Formula  Symmetry  System  expt.  Functional  Result
GdYCu₂Te₄  Cccm  -  -  r2SCAN meta-GGA  computed energy gap 0.40 eV
(N₄H₄)(Cl₂)₂  P-1  -  -  r2SCAN+rVV10  enthalpy of formation -0.05 eV per atom
YPt5Sb  R-3m  -  -  r2SCAN meta-GGA  enthalpy of formation -0.70 eV per atom
Ca₃TaSb₅  P6₃/mcm  -  -  r2SCAN meta-GGA  mean atomic volume 26.7 A^3/atom
stannite copper manganese tin selenide  -  -  -  HSE06 hybrid DFT  net magnetic moment μ 0.00 μ_B/atom
Lu2Fe3Si  P63/mmc  transition: Néel  -  PBE linear response  Weiss temperature from linear-response exchange parameters 678 K; width of the magnon spectrum calculated by linear response 453 meV; linear-response magnon speed 34.4 km/s
Co₂FeGa  Pm-3m  -  Co2FeGa (Fm-3m): saturation moment per atom = 1.292 μB  GGA-PBE  net magnetic moment μ 1.25 μ_B/atom
CdNiTc₂O₆  Pc  -  -  r2SCAN+U  computed smallest direct band-gap energy Eg,dir 1.41 eV